Computed values

WSi3O8 (C2, #5) by DFT (PBEsol) → ρ 3.342 g/cm^3, mean nearest-neighbour distance 1.644 Å, lattice parameter along the a axis 7.904 Å, b lattice parameter 6.239 Å, c-axis length 7.983 Å, cell angle beta (conventional cell) 91.32 °
CaFe4Sb12 (Im-3, #204) by DFT (PBE) → ρ 7.366 g/cm^3, mean nearest-neighbour distance 2.608 Å, lattice parameter along the a axis 9.196 Å, average of the 12 shortest interatomic distances from the Ca site 3.414 Å; vs experiment: a = 9.162 Å (filled skutterudite)
HfSSe (P6_3mc, #186) by PBE+D3(BJ) → ρ 7.047 g/cm^3, mean nearest-neighbour distance 2.595 Å, lattice parameter along the a axis 3.567 Å, c-axis length 12.38 Å, average of the 6 shortest interatomic distances from the Hf site 2.620 Å
PbAl2SnO6 (P-3m1, #164) by DFT (PBE) → ρ 6.307 g/cm^3, mean nearest-neighbour distance 1.950 Å, lattice parameter along the a axis 3.478 Å, c-axis length 11.96 Å, average of the 8 shortest interatomic distances from the Sn site 2.224 Å
ReMoO6 (P6/mmm, #191) by DFT (PBE) → ρ 5.240 g/cm^3, mean nearest-neighbour distance 1.887 Å, lattice parameter along the a axis 7.392 Å, c-axis length 7.597 Å
YInN2 (P4/mmm, #123) by DFT (PBE) → ρ 6.853 g/cm^3, mean nearest-neighbour distance 2.412 Å, lattice parameter along the a axis 3.411 Å, c-axis length 4.825 Å, average of the 6 shortest interatomic distances from the Y site 2.412 Å
TiGe (Fm-3m, #225) by DFT (PBE) → ρ 5.710 g/cm^3, mean nearest-neighbour distance 2.597 Å, lattice parameter along the a axis 5.194 Å, average of the 6 shortest interatomic distances from the Ge site 2.597 Å; vs experiment: TiGe (orthorhombic, Pmm2): density 5.86 g/cm³
B2NAs (P-6m2) by rev-vdW-DF2 → ρ 3.433 g/cm^3, mean nearest-neighbour distance 1.765 Å, lattice parameter along the a axis 3.057 Å, c-axis length 6.607 Å, average of the 3 shortest interatomic distances from the As site 1.765 Å
Mg4AsBr5 (P-62m) by DFT (PBEsol) → ρ 3.306 g/cm^3, mean nearest-neighbour distance 2.604 Å, lattice parameter along the a axis 7.819 Å, c-axis length 5.424 Å, average of the 3 shortest interatomic distances from the Br site 2.676 Å
WC-type TaC by DFT (PBE) → ρ 13.79 g/cm^3, mean nearest-neighbour distance 2.275 Å, lattice parameter along the a axis 3.053 Å, c-axis length 2.878 Å, average of the 6 shortest interatomic distances from the Ta site 2.275 Å; vs experiment: TaC (NaCl type, Fm-3m): density 14.49 g/cm³
CaPbZrTiO6 (Pmm2) by DFT (PBEsol) → ρ 6.031 g/cm^3, mean nearest-neighbour distance 2.014 Å, lattice parameter along the a axis 5.550 Å, b lattice parameter 5.586 Å, c-axis length 4.284 Å, average of the 4 shortest interatomic distances from the Ca site 2.373 Å
SnCdSe2 (R3m, #160) by DFT (PBEsol) → ρ 5.677 g/cm^3, mean nearest-neighbour distance 2.685 Å, lattice parameter along the a axis 4.177 Å, c-axis length 22.60 Å, average of the 4 shortest interatomic distances from the Sn site 2.953 Å
YAl2Ge2 (P-3m1, #164) by DFT (PBEsol) → ρ 4.688 g/cm^3, mean nearest-neighbour distance 2.620 Å, lattice parameter along the a axis 4.243 Å, c-axis length 6.545 Å, average of the 6 shortest interatomic distances from the Y site 2.965 Å; vs experiment: a = 4.205, c = 6.699 Å (diffraction)
KBeSb (P6_3mc, #186) by DFT (PBEsol) → ρ 3.123 g/cm^3, mean nearest-neighbour distance 2.750 Å, lattice parameter along the a axis 4.205 Å, c-axis length 11.80 Å, average of the 3 shortest interatomic distances from the Be site 2.429 Å
cubic perovskite SrNbO3 (Pm-3m, #221) by DFT (r2SCAN) → ρ 5.762 g/cm^3, mean nearest-neighbour distance 2.186 Å, lattice parameter along the a axis 4.038 Å, average of the 12 shortest interatomic distances from the Sr site 2.856 Å; vs experiment: a = 4.02 Å (cubic perovskite)
LiGaC (F-43m, #216) by DFT (PBEsol) → ρ 4.744 g/cm^3
Li3SrInTe4 (P-43m, #215) by DFT (PBE) → ρ 3.925 g/cm^3, mean nearest-neighbour distance 2.898 Å, lattice parameter along the a axis 6.771 Å, average of the 4 shortest interatomic distances from the In site 2.830 Å
PdTe2 (Pa-3, #205) by rev-vdW-DF2 → ρ 8.185 g/cm^3, mean nearest-neighbour distance 2.744 Å, lattice parameter along the a axis 6.645 Å, average of the 3 shortest interatomic distances from the Te site 2.744 Å; vs experiment: PdTe2 (Cd(OH)2 (C6) type, P-3m1): density 8.3 g/cm³ (single crystal, X-ray density)
CsYO2 (P6_3/mmc, #194) by DFT (PBEsol) → ρ 5.867 g/cm^3, mean nearest-neighbour distance 2.492 Å, lattice parameter along the a axis 3.506 Å, c-axis length 13.50 Å, average of the 6 shortest interatomic distances from the Y site 2.312 Å
CrTaS4 (Cmmm, #65) by DFT (PBEsol) → ρ 5.429 g/cm^3, mean nearest-neighbour distance 2.338 Å, lattice parameter along the a axis 7.998 Å, b lattice parameter 8.158 Å, c-axis length 3.386 Å, average of the 3 shortest interatomic distances from the S site 2.370 Å
NiAg (R-3m, #166) by DFT (PBEsol) → ρ 10.20 g/cm^3, mean nearest-neighbour distance 2.662 Å, lattice parameter along the a axis 2.691 Å, c-axis length 12.97 Å, average of the 12 shortest interatomic distances from the Ag site 2.676 Å
In3Ag5O4 (Cm, #8), pressure: 10 GPa by DFT (PBEsol) → ρ 8.250 g/cm^3, mean nearest-neighbour distance 2.055 Å, shortest bond length from Ag to its first coordination sphere 1.997 Å, largest Ag–ligand distance in the first coordination shell 2.151 Å, volume strain εV -14.14 %
KInP2S7 (C2, #5), +3% biaxial strain parallel to (010) by DFT (r2SCAN) → ρ 2.489 g/cm^3, mean nearest-neighbour distance 2.203 Å, shortest bond length from P to its first coordination sphere 2.009 Å, largest P–ligand distance in the first coordination shell 2.172 Å, lattice strain Δd/d0 of the (010) planes -1.508 %; vs experiment: unstrained KInP2S7 (phase not stated): density 2.686 g/cm³ (single crystal, calculated from X-ray cell)
Ti2RhAl3 (Pmm2, #25) by DFT (PBEsol) → ρ 5.155 g/cm^3, mean nearest-neighbour distance 2.710 Å, lattice parameter along the a axis 3.802 Å, b lattice parameter 3.956 Å, c-axis length 11.98 Å, average of the 12 shortest interatomic distances from the Rh site 2.749 Å
LaAlPb (I4_1md, #109) by DFT (PBE) → ρ 7.254 g/cm^3, mean nearest-neighbour distance 2.953 Å, lattice parameter along the a axis 4.581 Å, c-axis length 16.28 Å, average of the 3 shortest interatomic distances from the Pb site 2.679 Å
Ca3HfZr2O9 (Cmmm, #65) by DFT (PBEsol) → ρ 5.064 g/cm^3, mean nearest-neighbour distance 2.138 Å, lattice parameter along the a axis 5.795 Å, b lattice parameter 17.47 Å, c-axis length 4.049 Å, average Ca-site bond length (first coordination sphere) 2.855 Å
ordered PbS0.75Se0.25 (R-3m, #166) by DFT (PBEsol) → ρ 7.915 g/cm^3, mean nearest-neighbour distance 2.965 Å, lattice parameter along the a axis 4.208 Å, c-axis length 41.21 Å, average of the 6 shortest interatomic distances from the Pb site 2.975 Å
BaYSiH (P-6m2) by DFT (PBEsol) → ρ 4.376 g/cm^3, mean nearest-neighbour distance 2.588 Å, lattice parameter along the a axis 4.857 Å, c-axis length 4.742 Å, average Y-site bond length (first coordination sphere) 2.371 Å
ordered In0.25Ga0.75Sb (P-43m, #215) by DFT (PBE) → ρ 5.335 g/cm^3, mean nearest-neighbour distance 2.723 Å, lattice parameter along the a axis 6.320 Å, average of the 4 shortest interatomic distances from the Sb site 2.738 Å
Sn5C (P3m1, #156) by DFT (PBEsol) → ρ 5.954 g/cm^3, mean nearest-neighbour distance 2.519 Å, lattice parameter along the a axis 4.235 Å, c-axis length 10.87 Å, average Sn-site bond length (first coordination sphere) 2.690 Å
zinc-blende AlP, ε_[110] = +3.6%, uniaxial by DFT (PBE) → ρ 2.267 g/cm^3, mean nearest-neighbour distance 2.386 Å, shortest bond length from Al to its first coordination sphere 2.386 Å, largest Al–ligand distance in the first coordination shell 2.413 Å, avg. transverse strain εT -0.914 %; vs experiment: unstrained AlP (cubic, F-43m): density 2.4 g/cm³ (300 K)
Nb6PtAl (Pm-3) by DFT (PBE) → ρ 9.279 g/cm^3, mean nearest-neighbour distance 2.656 Å, lattice parameter along the a axis 5.186 Å, average of the 14 shortest interatomic distances from the Nb site 3.014 Å